NbRuMo4 [P3m1] by hybrid DFT (HSE06) → formation enthalpy 0.0 eV per atom
Ba3Sr3P3ICl2 [Cm] by DFT (PBEsol) → formation enthalpy -1.6 eV per atom
W4Se5Te3 [P3m1] by BEEF-vdW → formation enthalpy -0.3 eV per atom
Cu2Hg2Sc2TeS5 [P1] by HISS → calculated bandgap 1.9 eV
lutetium scandium vanadium oxide (LuScV2O8) [I-4] by hybrid DFT (HSE06) → calculated bandgap 4.2 eV
CaRhAs [P-6m2] by SevenNet-l3i5 (machine-learned potential) → G_VRH 19.68 GPa, modulus of elasticity (Hill average) 54.59 GPa, elastic constant C11 163.3 GPa, elastic constant C12 140.7 GPa, elastic constant C13 53.54 GPa, elastic constant C33 63.89 GPa
Sc2Ni2GeSi [P-6m2], on the lattice of Nd2Ni2GeSi by DFT (PBEsol) → DOS near E_F (about ±0.2 eV) 1.029 states/eV per atom
chalcopyrite AuInTe2 by DFT (r2SCAN) → mass density 7.055 g/cm3, nearest-neighbor distance averaged over all atoms 2.766 Å, cell length a 6.440 Å, unit-cell edge length c 12.87 Å, average of the 4 shortest interatomic distances from the Au site 2.742 Å
TiTeHBr [R3m] by rVV10 → formation enthalpy -0.8 eV per atom
magnesium zinc telluride (MgZnTe2) [P-4m2], biaxially strained by -0.75% in the (001) plane by DD-RSH-CAM → calculated bandgap 3.0 eV
SrPbCu2O2Se2 [P3m1] by rVV10 → elastic constant C33 67.33 GPa, elastic constant C44 19.54 GPa, Poisson's ratio ν_H in the Hill approximation 0.370, longitudinal acoustic velocity (polycrystalline average) 3.658 km s⁻¹, polycrystalline transverse sound velocity 1.663 km s⁻¹, θ_D from elastic constants 204.0 K
niobium cobalt boride (NbCo2B2) [Fmmm] by r2SCAN+rVV10 → calculated bandgap 0.0 eV
Pt-Rh compound PtRh3 [Cmmm] by OFR2 → average volume per atom 14 Å3/atom
Ga3P2As [P3m1], -0.75% biaxial strain in the (0001) plane by DFT (PBEsol) → (0001) out-of-plane strain 0.345 %
KTaO3 [Pm-3m], +2.4% uniaxial strain along [001], other dimensions held by PBEsol0 → calculated minimum direct energy gap 4.782 eV; vs experiment: unstrained KTaO3 (Pm-3m): smallest direct gap = 4.35 eV (single crystal, spectroscopic ellipsometry)
Sr-Ca-La-Au compound SrCaLa2Au [P4/mmm] by DFT (PBEsol) → average volume per atom 40 Å3/atom
lead cadmium tin sulfide (Pb2CdSn2S5) [R-3m], biaxially strained by +0.75% in the (0001) plane by DFT (PBEsol) (remark: without LO-TO splitting) → highest-frequency Γ mode without LO–TO splitting 236 cm^-1
zirconium cobalt phosphide (ZrCo2P2) [P-3m1], 1.5 GPa by MACE-MPA-0 (machine-learned potential) (remark: without LO-TO splitting) → highest-frequency Γ mode without LO–TO splitting 381 cm^-1
L12 PtAu3 [Pm-3m] by hybrid DFT (HSE06) → calculated bandgap 0.0 eV
Hf-Pt-Cu compound HfPtCu4 [F-43m] by DFT (PBEsol) → bulk modulus 196 GPa
RuSi2 [I4/mcm] by DFT (PBEsol) → min. optical phonon freq. at Γ (imag. as negative) 63.23 cm^-1
W-Fe compound W3Fe5 [P4/mmm], 1.5 GPa by WC → net spin moment 1.2 μ_B/atom
Zr-Pt compound ZrPt5 [Cmmm] by SevenNet-0 (machine-learned potential) → formation enthalpy -0.7 eV per atom
Hg4ZnS5 [I-4m2] by DFT (PBEsol) → average volume per atom 24 Å3/atom